DFT-r2SCAN predicts that Au5Ta in C2/m, #12 (+3% biaxial strain in the (001) plane, other dimensions held) (remark: without LO-TO splitting) has an ω_max(Γ) of 141 1/cm.
vdW-DF2 gives SnHf2SSe5 in P3m1, #156 a hole effective mass m_h* harmonically averaged over directions of 0.328 m0, an arithmetic mean of the Voigt and Reuss shear moduli of 16.08 GPa, a Young's modulus E in the Hill approximation of 40.46 GPa, an elastic modulus C11 of 98.48 GPa and an elastic modulus C12 of 22.03 GPa.
DFT-r2SCAN gives ScIn2AlN4 in R-3m a ΔH_f of -0.78 eV atom⁻¹.
PET-OMAD-S (machine-learned potential) predicts that La2CP3 in Imm2, #44 (remark: without LO-TO splitting) has an ω_max(Γ) of 684 1/cm.
PET-OMat-S (machine-learned potential) predicts that GaPt2Ag in I4/mmm, #139 has a volume of 15.8 A^3/atom.
DFT-PBEsol gives TaNb2Mo5 in I4/mmm (-1% biaxial strain in the (001) plane) a volume of 15.9 A^3/atom.
DFT-PBEsol gives La3Y3Bi3Te2Se in Cm (at 1 GPa) a mean density of states in a window of roughly ±0.4 eV centred on E_F of 0.466 states/eV per atom.
PET-OMat-S (machine-learned potential) gives AuScO2 in P63/mmc, #194 (-0.5% biaxial strain in the (0001) plane) an E_strain of 0.399 meV per atom and a mean biaxial stress (tension positive) of -0.919 GPa.
DFT-HSE06 predicts that InBa5 in P4/mmm, #123 has a volume of 58.3 A^3/atom.
As measured, InAs (F-43m) has a highest zone-centre phonon of 214.8 cm⁻¹. DFT-PBEsol predicts that InAs in P42/mnm (remark: without LO-TO splitting) has an ω_max(Γ) of 231 1/cm.
r2SCAN+D3(BJ) predicts that C2HgN2S2 in P21/c has a lowest optical phonon frequency at Γ (imaginary shown as negative) of 20.42 1/cm.
PET-OMat-S (machine-learned potential) predicts that AuPd3Ca2 in R-3m, #166 (remark: without LO-TO splitting) has an ω_max(Γ) of 225 1/cm.
DFT-HSE06 predicts that Ir2FeMo in I-4m2, #119 has a volume of 13.3 A^3/atom.
DFT-PBEsol predicts that Pb2MgSnSe4 in P2/m (+1.5% uniaxial strain along [010]) has a volume of 26.0 A^3/atom.
HSEsol predicts that Al2ZnSc3 in P4/mmm, #123 (-1.5% biaxial strain in the (110) plane) has a volume of 18.1 A^3/atom.
DFT-HSE06 predicts that Sc4PdNi2Cu in R-3m (+1% biaxial strain in the (10-10) plane) has a mean density of states in a window of roughly ±0.2 eV centred on E_F of 0.472 states/eV per atom, an E_strain of 1.825 meV per atom and a mean biaxial stress (tension positive) of 1.687 GPa.
DFT-HSE06 predicts that MgBa2S3 in P-3m1, #164 (on the lattice of Sr2MgS3) has an average nearest-neighbour interatomic distance of 2.832 Å and an avg. NN distance at the Ba site (6 neighbors) of 3.006 Å.
MS0 gives GaB4P4Sb in I-4, #82 a ΔH_f of -0.26 eV atom⁻¹.
DFT-r2SCAN gives HgPbSe2 in P3m1, #156 a m_e* of 0.12 m0.
DFT-r2SCAN predicts that In2Al3P5 in I-4m2 (at 1 GPa) has a lowest optical phonon frequency at Γ (imaginary shown as negative) of 61.66 1/cm.
DFT-r2SCAN gives In4NPAs2 in R3m, #160 a volume of 24.4 A^3/atom.
TASK gives Ga2BAlN3As in Pm a calculated bandgap of 0.90 eV.
G0W0+BSE gives wurtzite beryllium selenide in P63mc, #186 (+1.5% shear strain between [1-100] and [11-20]) a n_BSE(589 nm) of 2.587.
DD-r2SCANH predicts that CaMgTl2BrCl5 in P1 has a calculated minimum vertical band gap of 5.811 eV.